formula, symmetry, system, functional, cell volume per atom [Å^3/atom], expt.
Ru2RhNiAl4, #25, [100] axis strained uniaxially by -1%, vdW-DF2, 13.8, -
ordered Cs0.5K0.5MgSb, #99, -, vdW-DF2, 37.3, -
HfZrMoIr, F-43m, -, r2SCAN+rVV10, 17.5, -
SrAgLaIn, P4mm, -, LAK, 32.5, -
Hf2SiPTe2, #115, -, HSE06+D3(BJ), 20.6, -
La4N3, #139, -, r2SCAN+SOC, 21.1, -
InP, P42/mnm, -, PBEsol, 26.8, InP (F-43m): volume = 25.03 Å³/atom (diffraction)
Pb2Ti3O8, #12, (010) in-plane biaxial strain of +1%, PBEsol, 13.7, -